compound; space group; system; experimental value; method; remark; result
PtSi₂Zr(100) surface; Pmn2₁; d_slab = 4.1 Å; -; GGA-PBEsol; -; surface energy 1.5 J/m²
HfO₆Sr₂Ti(100) surface; I4/m; d_slab = 5.7 Å; -; GGA-PBE; -; surface energy 0.9 J/m²
S₄SnTi(110) surface; Imma; d_slab = 10.0 Å; -; GGA-PBEsol; -; surface energy 0.3 J/m²
Hf₂N₃Si₂Zr₃; Immm; -; -; GGA-PBEsol; -; "density 8.312 g/cm³; mean distance to the nearest neighbour 2.327 Å; lattice constant a 3.362 Å; lattice constant b 5.005 Å; lattice constant c 17.30 Å; mean distance from Si to its 6 nearest neighbours 2.535 Å"
B20 NiSi; P213; -; NiSi (Pnma): volume = 12.09 Å³/atom (diffraction); PW91; -; volume 12 Å³ per atom
ordered GaTe₀.₅S₀.₅; -; two-dimensional structure; -; HSE06@PBE; -; calculated band gap 1.6 eV
GeSSe; I2₁2₁2₁; -; -; GGA-PBEsol; -; formation energy -0.3 eV per atom
AuPS₄(100) surface; I-4; d_slab = 9.8 Å; -; vdW-DF-cx; doubtful: it includes the strain energy of another functional's geometry; surface energy -0.1 J/m²
CGe₂Si; P-4m2; -; -; DFT-LDA; -; "density of states within about 0.4 eV of the Fermi level 0.060 states/eV per atom; energy of mixing from Ge3C and Si3C in the P-4m2 structure 73.21 meV/atom"
Al₃Co₂FeNi₂; I4mm; neutral nickel vacancy (VNi), 32-atom host supercell, chemical potentials taken from the elemental phases; -; GGA-PBE; doubtful: it includes the strain energy of another functional's geometry; formation energy 1.2 eV
C54 titanium digermanide(100) surface; Fddd; d_slab = 7.6 Å; bulk TiGe2 (Fddd): band gap = 0 eV (metallic, no gap); GGA-PBE; -; calculated band gap 0.0 eV
Al₂GaInSe₃Te; -; lead incorporated on the aluminum sublattice (PbAl) (next to 1 Ga and 3 Se) in a sheet, on 1 of 8 sublattice sites; -; DFT-LDA; -; substitution energy 1.9 eV